DFT (PBE) predicts that rock-salt ZnS has a volume of 16.7 Å³/atom. Experimentally, ZnS (P63mc) has a volume of 19.81 Å³/atom (diffraction).
EAM (force field) predicts that D022 Al<sub>3</sub>Ti (at 6 GPa) (remark: doubtful: it relaxed to a cell whose proportions differ from the given one's by over 8%) has a volume of 15.9 Å³/atom.
DFT (PBEsol) predicts that S (space group Pm-3m) (at 4.5 GPa) has a volume of 15.7 Å³/atom. In experiments on S (Fddd) at ambient pressure, the volume is 25.76 Å³/atom (298 K, diffraction).
DFT (PBE) predicts that SnVO<sub>4</sub> (space group Cmmm) (at 3 GPa) has a volume of 11.2 Å³/atom.